Computed values

Q: What does DFT (PBEsol) give for Rh3Zn2In (space group #123)?
A: The energy of formation is -0.41 eV per atom.

Q: What does rev-vdW-DF2 give for PtSnMoSe6 (space group #156)?
A: The energy of formation is -0.31 eV per atom.

Task: estimate the DFT (PBEsol) result for HfN (space group P-62m) (+3% biaxial strain in the (0001) plane).
Answer: theoretical band gap 0.00 eV
As measured, unstrained HfN (Fm-3m) has a band gap of 0 eV (a metal, no gap).

Q: What does MACE-MPA-0+D3(BJ) (machine-learned potential) give for Sr2TeI2 (space group #166)?
A: The elastic constant C44 is 8.70 GPa and the Poisson's ratio (Hill average) is 0.299.

Q: What does r²SCAN+D3(BJ) give for CO2 (space group Pa-3) (at 8 GPa) (remark: doubtful)?
A: The mean electron mass is 1.43 electron masses.

Q: What does MACE-MPA-0 (machine-learned potential) give for CoNiGa2 (space group #99)?
A: The shear modulus (Hill average) is 53.75 GPa, the Young's modulus (Hill average) is 145.3 GPa, the highest zone-centre vibration of the computed cell is 219.8 cm⁻¹, the energy relative to the P4/mmm order with 11% unlike pairs is 0.237 meV/atom, the Poisson's ratio (Hill average) is 0.352 and the longitudinal speed of sound in a polycrystal is 5.186 km/s.

Q: What does HSE06+D3 give for SnTeS4 (space group #10) (applied [100]–[010] shear of +1.5%)?
A: The mean electron mass is 0.45 electron masses.

Q: What does evGW0@PBEsol give for BaCdAsF (space group #129)?
A: The theoretical smallest direct gap is 1.655 eV.

Q: What does B1WC give for CsRbOsO4 (space group #82) (I-4-ordered, unlike-pair fraction 78%) (remark: doubtful: it includes the strain energy of another functional's geometry)?
A: The energy relative to the I-4 order with 100% unlike pairs is -0.877 meV/atom.

Q: What does r2SCAN meta-GGA give for Ru2CoPtNi2 (space group P4mm) (on the lattice of Fe2CoPtNi2) (remark: doubtful)?
A: The orbital moment of the most magnetic element is 0.069 μB.

Task: estimate the DFT-LDA result for K2InBiI6 (space group #146) (remark: doubtful: it includes the strain energy of another functional's geometry).
Answer: energy of formation -1.12 eV per atom

Task: estimate the DFT (PBEsol) result for TaCo2Al5 (space group #139) (at a pressure of 6 GPa).
Answer: bulk modulus 182 GPa

Q: What does r²SCAN+rVV10+SOC give for LaIrPb2 (space group #63)?
A: The density of states within about 0.2 eV of the Fermi level is 0.517 states/eV per atom.

Q: What does r²SCAN+D3(BJ) give for C10H4Br4N2 (space group #9) (at a pressure of 6 GPa) (remark: doubtful)?
A: The hole mass (harmonic mean over directions) is 2.063 m_e.

Q: What does DFT-LDA give for Zr4LiC2Bi (space group P-6m2)?
A: The volume is 18.0 Å³ per atom.

Task: estimate the SCAN result for PbGe3C2 (space group #156) (remark: doubtful).
Answer: density of states within about 0.2 eV of the Fermi level 0.109 states/eV per atom

Task: estimate the PET-MAD-S 1.6 (machine-learned potential) result for Ta3W2Mo (space group #65) (remark: without LO-TO splitting).
Answer: top optical phonon 206 cm⁻¹

Task: estimate the HSE06 hybrid DFT result for RbMnCl3 (space group P4/mbm) (spins up-up-down).
Answer: net moment 0.33 μB per atom

Task: estimate the HSE06 hybrid DFT result for AgAuGa2S8 (space group #2) (remark: doubtful: it includes the strain energy of another functional's geometry).
Answer: energy of formation -0.09 eV per atom

Q: What does r2SCAN meta-GGA give for Mo2Ta2S3Te5 (space group P3m1)?
A: The net moment is 0.12 μB per atom.

Q: What does HSE06 hybrid DFT give for Y4BiSb3 (space group Cmmm)?
A: The theoretical band gap is 0.00 eV.

Q: What does DFT (PBEsol) give for Nb3Ru4Ni (space group #139)?
A: The bulk modulus is 254 GPa.

Task: estimate the rev-vdW-DF2 result for Mo3VS8 (space group P-6m2) (-1.5% biaxial strain in the (0001) plane).
Answer: volume 17.2 Å³ per atom

Q: What does DFT (PBEsol) give for Co3Ni (space group #166)?
A: The net moment is 1.37 μB per atom.